Calculated properties

monoclinic TaPt2S3Te2Se (Cm) | r2SCAN+D3(BJ)+SOC | average DOS within approximately ±0.4 eV of the Fermi level 0.393 states/eV per atom
tetragonal intermetallic Hf4RhCu (P4/mmm) | PET-MAD-S 1.6 (machine-learned potential) | elastic modulus C44 75.19 GPa | VRH Poisson's ratio 0.325 | speed of sound (longitudinal, polycrystalline) 3.757 km/s | transverse acoustic velocity v_T in polycrystalline form 1.915 km/s | elastic Debye temperature θ_D 241.0 K
monoclinic lead selenide (PbSe) (P21/m), under 1.5 GPa pressure | DFT-HSE06 | calculated E_g^dir 0.794 eV [experiment: PbSe (rocksalt, Fm-3m) at ambient pressure: smallest direct gap = 0.29 eV (300 K, direct)]
Mg2Cd2Zn2Te5Se (Pm) | r2SCAN-L (remark: doubtful: it includes the strain energy of another functional's geometry) | E_f -0.73 eV per atom
HfZr4Cu (P4/mmm) | PET-MAD-S 1.6 (machine-learned potential) | compression modulus 86 GPa
orthorhombic strontium platinum oxide (SrPtO3) (Cmcm) | GAM | E_f -1.20 eV per atom
Fe3Ge (Fm-3m) | BEEF-vdW | average DOS within approximately ±0.2 eV of the Fermi level 0.856 states/eV per atom | average v_F 3.218 10⁵ m/s | spin polarization around the Fermi energy -26.44 % | highest spin magnetic moment among all atomic sites 2.531 μ_B [experiment: Fe3Ge (Pm-3m): ordered moment = 2.2 μB (for Fe, magnetization and Mossbauer spectroscopy)]
IrRhZnGa (F-43m) | DFT-PBEsol (remark: without LO-TO splitting) | ω_max(Γ) 222 cm⁻¹
tetragonal sodium titanium selenide (NaTiSe2) (I-4m2) | DFT-PBEsol | density 4.027 g cm⁻³ | mean nearest-neighbour distance 2.628 Å | a-axis length 3.782 Å | unit cell dimension c 13.20 Å | ⟨d_NN⟩ (Ti site, 4-fold coordination) 2.437 Å
orthorhombic yttrium indium bismuth oxide (Y2InBiO7) (Ama2) | DFT-PBEsol (remark: doubtful: the cell and its end members may not have kept one structure) | E_mix (ref. Y3BiO7 and In3BiO7, both Cmcm) -11.53 meV per atom
tetragonal ordered In0.5Al0.5P (P-4m2), biaxially strained by +3% in the (001) plane, cell otherwise fixed | vdW-DF2 | elastic strain energy 17.49 meV per atom | mean biaxial stress (tension positive) 3.589 GPa
tetragonal intermetallic Y4Au3Cd (P4/mmm) | PET-MAD-S 1.6 (machine-learned potential) | E_f -0.79 eV per atom
Au (R-3m) | DFT-r2SCAN | compression modulus 153 GPa [experiment: Au (cubic, Fm-3m): bulk modulus = 171.7 GPa (298 K, adiabatic)]
rhombohedral Ga2Al5P4As3 (R3m), constrained to the Ga2Al5P4Sb3 lattice | rev-vdW-DF2 | calculated E_gap 0.73 eV
rhombohedral intermetallic Pd3Ag (R-3m) | PET-OMat-S (machine-learned potential) | average volume per atom 15.8 Å3/atom
monoclinic AgInSTe (Cc) | r2SCAN+SOC | average volume per atom 29.0 Å3/atom
tetragonal aluminum telluride (AlTe) (I4/mcm) | DFT-PBEsol | average volume per atom 26.2 Å3/atom
SrNiZnAl2 (I4mm) | HISS | frequency of the lowest Γ-point optical mode (negative values denote imaginary frequencies) 115.3 cm⁻¹
tetragonal ordered Ga0.2Al0.8N (I4/m) | DFT-PBEsol | average volume per atom 8.5 Å3/atom
tetragonal intermetallic AgCu5 (P4/mmm), under 5 GPa pressure | BEEF-vdW | average volume per atom 12.9 Å3/atom
cubic zinc platinum antimonide (ZnPtSb) (F-43m) | DFT-r2SCAN | e-ph coupling constant 0.496 | electronic mean free path ℓ at 300 K 9.892 nm
orthorhombic copper manganese zirconium selenide (Cu2MnZrSe4) (Fmm2) | DFT-HSE06 | highest spin magnetic moment among all atomic sites 4.533 μ_B
cubic tungsten silicide (WSi) (P213), constrained to the CrSi lattice | DFT-HSE06 | calculated E_gap 0.00 eV
trigonal SrGe2Se3 (P-3m1) | DFT (LDA) | elastic Debye temperature θ_D 307.5 K
In4S5Te (C2/m) | DFT-HSE06 (remark: doubtful: the gap is so narrow that the bands may be inverted) | effective mass of electrons 0.10 m0
Mg3Cu2In (P4/mmm) | DFT-r2SCAN (remark: doubtful: the k-mesh, or the interpolation on it, may be too coarse) | a-axis length 3.098 Å | unit cell dimension c 11.07 Å
orthorhombic InGaNSb (Pmn21) | DFT-HSE06 | average volume per atom 21.1 Å3/atom
monoclinic lithium thorium tin selenide (Li2ThSnSe4) (P2/m), ε_biax = -2% in the (001) plane | DFT-PBEsol | calculated E_gap 0.51 eV
orthorhombic barium sulfide (BaS2) (Immm), ε_biax = +1.2% in the (010) plane | DFT-HSE06 | average volume per atom 30.9 Å3/atom [experiment: unstrained BaS2 (C2/c): volume = 29.04 Å³/atom (diffraction)]
tetragonal titanium gallium nitride (Ti3GaN) (P4/mbm) | WC | average DOS within approximately ±0.4 eV of the Fermi level 0.823 states/eV per atom
orthorhombic intermetallic Mg2Cu3In (Cmmm) | DFT-HSE06 | E_f -0.11 eV per atom
tetragonal gold indium aluminum telluride (AuIn4AlTe8) (P-42m) | HISS | calculated E_gap 1.29 eV